Simulation summary

Within PBEsol, NOSc₂ [C2/m] is found to have a volume of 10.9 Å³/atom.
Within Tersoff (force field), zincblende GaN [F-43m] (at 4 gigapascals) is found to have a volume of 11.2 Å³/atom. Experimentally, GaN (P63mc) at ambient pressure has a volume of 11.52 Å³/atom (diffraction).
FH₃Lu₄O₄ [Pm] was studied in PBEsol, where its volume equals 11.7 Å³/atom.
Within HSE06, MnPt [Pmma] is found to have a volume of 15.3 Å³/atom. Measurements on MnPt (P4/mmm) find a volume of 14.66 Å³/atom (diffraction).
Si5C [Imm2] (at 4.5 GPa) was studied in HSE12s, where its volume equals 15.6 Å³/atom.
Cu₂S₂SiTe₂Zn [C2] (-1.5% (001) biaxial strain) was studied in vdW-DF-cx, where its volume equals 22.0 Å³/atom.
Within PET-OMAD-S (machine-learned potential), Ga3Al2N4P [R3m] (-1% biaxial strain in the (10-10) plane) is found to have a volume of 12.3 Å³/atom.
As₃GeMg₂PPb [P1] was studied in r2SCAN+rVV10, where its volume equals 26.0 Å³/atom.